DFT results

La2ReO6 [P21/c]
functional: PBEsol
remark: the magnetic order is undecided
magnetic moment: 0.11 μ_B/atom

seifertite (SiO₂)
functional: r²SCAN0
volume: 7.5 Å³ per atom
observed: SiO2 (P3221): volume = 12.56 Å³/atom (298 K, diffraction)

Li2Mn2Hg13O3 [C2/m]
functional: r²SCAN
largest local moment: 3.96 μB
saturation magnetic polarisation Js: 0.00 T
abs(P(EF)): 0.0 %
ferromagnetic stabilization energy relative to the lowest competing magnetic order: -44 meV per magnetic atom

cristobalite-type BPO₄ [I-4, No. 82]
functional: PBE
modulus of rigidity (G): 61 GPa
modulus of elasticity: 136 GPa

vacancy-ordered double perovskite Rb₂PtI₆, start: r²SCAN
functional: GW (G₀W₀@r²SCAN)
calculated band-gap energy: 1.75 eV
observed: optical gap = 1.33 eV (powder)

BaPbSe₂ [R-3m, No. 166]
functional: r²SCANh
magnetic moment: 0.00 μ_B/atom

Hf₂Mn₃Fe [P6₃/mmc, No. 194]
functional: r²SCAN
density ρ: 10.43 g cm⁻³
cohesive energy per atom: 4.65 eV per atom
density of states at the Fermi level: 0.687 per eV per atom

FeF₂ [P2/m, No. 10]
functional: r²SCAN+U+rVV10
largest local moment: 3.47 μB
saturation magnetic polarisation Js: 0.64 T
ferromagnetic stabilization energy relative to the lowest competing magnetic order: -10 meV per magnetic atom
observed: FeF2 (amorphous): saturation moment per atom = 1.3 μB (film, approximate; saturated at high field, below 21 K, magnetization); FeF2 (rutile, P42/mnm): ordered moment = 4.05 μB (powder, for Fe, neutron diffraction)

BaSn5 [P6/mmm]
functional: LDA
volume: 28.1 Å³ per atom

ThSnI₆ [P-31c, No. 163]
functional: r²SCAN+rVV10
density ρ: 5.32 g cm⁻³
energy above the lowest-energy combination of other phases: 39 meV/atom
cohesive energy per atom: 3.35 eV per atom

Sr₂MgMn₂P₂O₂ [R-3m, No. 166]
functional: r²SCAN
ΔEf: -1.62 eV per atom

AgZnF₅ [P-1, No. 2]
functional: AFQMC on cohesion (with the RPA's size correction)
AFQMC atomization energy per atom: 2.83 eV per atom
correlation share of E_coh: 47 %